At the PBEsol level, a substitutional cobalt dopant in fcc nickel (1 out of 27) shows a lattice constant a of 3.462 Å, a mean distance from the doped site to its 12 nearest neighbours of 2.440 Å and a change in volume per atom of 0.013 %.

According to PBE, S (elemental sulfur) (P3<sub>2</sub>21) has a lattice constant a of 4.972 Å and a lattice constant c of 4.423 Å.

According to PBE, PdNiGe<sub>2</sub> (Pmn2<sub>1</sub>) has a lattice constant a of 3.567 Å, a lattice constant b of 5.618 Å, a lattice constant c of 6.085 Å, a density of 8.454 g/cm³, a mean distance to the nearest neighbour of 2.438 Å and a shortest distance between two atoms of 2.428 Å.

According to r2SCAN, In substituting for Sn (10-fold site) in ZrTiSn2 (Pmn21) (1 in 16) has a lattice constant a of 4.232 Å, a lattice constant b of 7.275 Å, a lattice constant c of 5.618 Å, a mean distance from the doped site to its 10 nearest neighbours of 3.024 Å and a change in volume per atom of 0.045 %.

At the PBEsol level, a scandium substitutional on hafnium in ordered Hf<sub>0.25</sub>Ti<sub>0.75</sub>Si (Pm) (1 out of 4) shows a lattice constant a of 5.038 Å, a lattice constant b of 3.646 Å, a lattice constant c of 6.583 Å, a mean distance from the doped site to its 7 nearest neighbours of 2.675 Å and a change in volume per atom of 0.176 %.

According to PBEsol, CaIn (I4/mmm) has a lattice constant a of 7.252 Å, a lattice constant c of 8.308 Å, a density of 4.710 g/cm³, a mean distance to the nearest neighbour of 3.246 Å and a mean distance from Ca to its 12 nearest neighbours of 3.422 Å.

At the PBE level, an oxygen substitutional on nitrogen (next to 3 Ge and 1 Si) in ordered Ge<sub>1.5</sub>Si<sub>1.5</sub>N<sub>4</sub> (R-3m) (1 out of 16) shows a lattice constant a of 5.710 Å, a lattice constant c of 14.01 Å, a mean distance from the doped site to its 4 nearest neighbours of 2.025 Å and a change in volume per atom of 1.011 %.

According to r2SCAN, Sn3Si4 (Cm) has a lattice constant a of 7.212 Å, a lattice constant b of 4.164 Å and a lattice constant c of 24.38 Å.

At the PBEsol level, LiNa<sub>2</sub>CuSe<sub>2</sub> (P-6m2) shows a lattice constant a of 4.148 Å and a lattice constant c of 7.906 Å.

According to r2SCAN, PbSb2O6-type CaSb2O6 (P-31m) has a lattice constant a of 5.257 Å and a lattice constant c of 5.031 Å. When CaSb2O6 (P-31m) is measured, a = 5.241, c = 5.022 Å.

According to PBE+D3(BJ), ordered W<sub>0.5</sub>Mo<sub>0.5</sub>S<sub>1.5</sub>Te<sub>0.5</sub> (P3m1) has a lattice constant a of 3.237 Å and a lattice constant c of 24.91 Å.

According to PBEsol, Mn substituting for Ti (site 2 of 3) in Ti4Nb3Al9 (P4/mmm) (1 in 8) has a lattice constant a of 5.580 Å, a lattice constant c of 8.125 Å, a mean distance from the doped site to its 12 nearest neighbours of 2.775 Å and a change in volume per atom of -0.882 %.

At the PBEsol level, a lead substitutional on aluminum (site 4 of 5) in In<sub>2</sub>Al<sub>5</sub>AsSb<sub>6</sub> (P1) (1 out of 10) shows a lattice constant a of 4.414 Å, a lattice constant b of 9.838 Å, a lattice constant c of 10.82 Å, a mean distance from the doped site to its 4 nearest neighbours of 2.931 Å and a change in volume per atom of 2.712 %.

At the PBEsol level, Nb2CoCuSn2 (P3m1) shows a lattice constant a of 4.345 Å, a lattice constant c of 6.033 Å, a density of 9.188 g/cm³, a mean distance to the nearest neighbour of 2.606 Å and a shortest distance between two atoms of 2.531 Å.

At the PBE level, ScTaO4 (Cmmm) shows a lattice constant a of 6.699 Å, a lattice constant b of 6.921 Å and a lattice constant c of 3.132 Å.

According to PBEsol, Al<sub>2</sub>B<sub>2</sub>AsP<sub>2</sub>Sb (P1) has a lattice constant a of 3.526 Å, a lattice constant b of 6.435 Å, a lattice constant c of 6.596 Å, a density of 3.913 g/cm³, a mean distance to the nearest neighbour of 2.135 Å and a mean distance from As to its nearest neighbour of 2.096 Å.

According to rev-vdW-DF2, a phosphorus substitutional on selenium in WSeTe (P-6m2) (1 out of 8) has a lattice constant a of 3.420 Å, a lattice constant c of 13.39 Å, a mean distance from the doped site to its 3 nearest neighbours of 2.440 Å and a change in volume per atom of -1.327 %.

According to PBEsol, ordered W<sub>0.5</sub>Mo<sub>0.5</sub> (Cmme) (-1.6% biaxial epitaxial strain on (001), i.e. {110} referred to the cubic parent cell) has a lattice constant a of 3.089 Å, a lattice constant b of 4.374 Å and a lattice constant c of 9.007 Å.

According to PBEsol, a tin substitutional on aluminum in Fe<sub>2</sub>AlO<sub>4</sub> spinel (Fd-3m) (1 out of 4) has a lattice constant a of 8.348 Å, a mean distance from the doped site to its 4 nearest neighbours of 1.976 Å and a change in volume per atom of 3.251 %.

According to r2SCAN, ZrTiN (Pmn2<sub>1</sub>) has a lattice constant a of 3.171 Å, a lattice constant b of 5.199 Å and a lattice constant c of 5.183 Å.

According to PBE, Si substituting for P (next to 1 Ga and 3 In) in In2Ga2AlP5 (R3m) (5% Si) has a lattice constant a of 4.013 Å, a lattice constant c of 49.66 Å, a mean distance from the doped site to its 4 nearest neighbours of 2.505 Å and a change in volume per atom of 0.271 %.

At the PBE level, Sb substituting for Pb in ScPb2TaO6 (Amm2) (1 in 6) shows a lattice constant a of 8.356 Å, a lattice constant b of 5.814 Å, a lattice constant c of 5.822 Å, a mean distance from the doped site to its 3 nearest neighbours of 2.045 Å and a change in volume per atom of -0.531 %.

According to PBEsol, Sb substituting for Sn in SnSi2Ge3 (P3m1) (1 in 4) has a lattice constant a of 4.071 Å, a lattice constant c of 9.964 Å, a mean distance from the doped site to its 4 nearest neighbours of 2.611 Å and a change in volume per atom of 0.357 %.

According to PBE+D3(BJ), ordered HfS<sub>1.2</sub>Se<sub>0.8</sub> (P3m1) has a lattice constant a of 3.651 Å and a lattice constant c of 29.49 Å.

At the r2SCAN level, a lead substitutional on indium (site 2 of 2) in ordered In<sub>0.4</sub>Ga<sub>0.6</sub>Sb (Cm) (1 out of 6) shows a lattice constant a of 7.784 Å, a lattice constant b of 4.493 Å, a lattice constant c of 18.42 Å, a mean distance from the doped site to its 4 nearest neighbours of 2.917 Å and a change in volume per atom of 1.341 %.

At the PBEsol level, a gallium substitutional on aluminum (11-fold site) in Pt<sub>2</sub>Al<sub>3</sub> (P-3m1) (biaxial ε<sub>∥</sub> = -0.8% on (0001), doping level 1/27) shows a lattice constant a of 4.174 Å, a lattice constant c of 5.212 Å, a mean distance from the doped site to its 11 nearest neighbours of 2.799 Å and a change in volume per atom of 0.026 %.

According to PBEsol, Na<sub>6</sub>AsPSe<sub>8</sub> (P-4) has a lattice constant a of 7.251 Å and a lattice constant c of 7.288 Å.

According to PBE, a phosphorus substitutional on silicon in Si<sub>4</sub>Ge<sub>3</sub>C (P-43m) (1 out of 16) has a lattice constant a of 5.308 Å, a mean distance from the doped site to its nearest neighbour of 2.291 Å and a change in volume per atom of 1.337 %.

At the r2SCAN level, CGe<sub>4</sub>Si<sub>7</sub> (Cm) shows a lattice constant a of 14.05 Å, a lattice constant b of 3.749 Å, a lattice constant c of 9.039 Å and a β of the conventional cell of 106.2 °.

According to PBEsol, an indium substitutional on germanium in ordered MgGe<sub>0.5</sub>Si<sub>0.5</sub>N<sub>2</sub> (Pc) (1 out of 4) has a lattice constant a of 5.134 Å, a lattice constant b of 5.461 Å, a lattice constant c of 8.326 Å, a mean distance from the doped site to its 4 nearest neighbours of 2.101 Å and a change in volume per atom of 2.759 %.

At the PBEsol level, CoS2 (Pa-3) shows a lattice constant a of 5.394 Å, a density of 5.207 g/cm³, a mean distance to the nearest neighbour of 2.217 Å and a shortest distance between two atoms of 2.202 Å. As measured, it has a = 5.535 Å (pyrite) and a density of 4.8213 g/cm³ (cattierite, X-ray density).

According to PBE+D3(BJ), a chlorine substitutional on sulfur in ordered HfS<sub>0.5</sub>SeTe<sub>0.5</sub> (P3m1) (+1.2% biaxial strain in the (0001) plane (indexed on the ordered cell), 1 in 4) has a lattice constant a of 3.755 Å, a lattice constant c of 12.30 Å, a mean distance from the doped site to its 3 nearest neighbours of 2.698 Å and a change in volume per atom of 0.233 %.